DFT results

Li2CaH4 (Pnma, no. 62) / r²SCAN / average volume per atom 10.3 Å³/atom
antifluorite Li2Te / r2SCAN+rVV10 / average volume per atom 22.7 Å³/atom; vs measured: volume = 22.93 Å³/atom (diffraction)
MgPdO3 (R-3) / r2SCAN+rVV10 / average volume per atom 10.4 Å³/atom
K2Cd3Te4 (Ibam) / r²SCAN / average volume per atom 36.1 Å³/atom